- wurtzite InN (P63mc), +2.4% biaxial strain in the (0001) plane: SCAN average volume per atom 16.0 Å3/atom [experiment: unstrained InN (P63mc): volume 15.39 Å³/atom (diffraction)]
- tetragonal NbSF2 (P4/mmm), (001)-plane biaxial strain: -4.5%: SevenNet-l3i5 (machine-learned potential) average volume per atom 18.6 Å3/atom
- orthorhombic Au2PbP2 (Cmcm): MACE-MPA-0 (machine-learned potential) average volume per atom 21.7 Å3/atom [experiment: volume 20.64 Å³/atom (diffraction)]
- rhombohedral NaLiTa2O6 (R3): MACE-MPA-0 (machine-learned potential) average volume per atom 11.7 Å3/atom
- monoclinic TiGeSi (C2/c), (001)-plane biaxial strain: +1.6%: BLYP average volume per atom 16.7 Å3/atom
- tetragonal ZrSnTe (P4/nmm): DFT-PBE average volume per atom 24.7 Å3/atom
- tetragonal CdZn2Sb2 (P-42m): DFT-PBEsol average volume per atom 26.1 Å3/atom
- monoclinic PtNi3GeSi3 (Pm), (010)-plane biaxial strain: -1.2%: DFT-PBEsol average volume per atom 12.8 Å3/atom
- trigonal Ga8Se7S (P3m1), (0001)-plane biaxial strain: -1.2%: PBE+D3(BJ) average volume per atom 23.6 Å3/atom
- trigonal Si2SeCTe5 (P3m1): rev-vdW-DF2 average volume per atom 24.6 Å3/atom
- trigonal Ge2SbAlS5 (P3m1): rev-vdW-DF2 average volume per atom 20.5 Å3/atom
- tetragonal ScTaPd6 (P4/mmm), uniaxial strain ∥ [110]: -3%: PET-OMat-S (machine-learned potential) average volume per atom 15.6 Å3/atom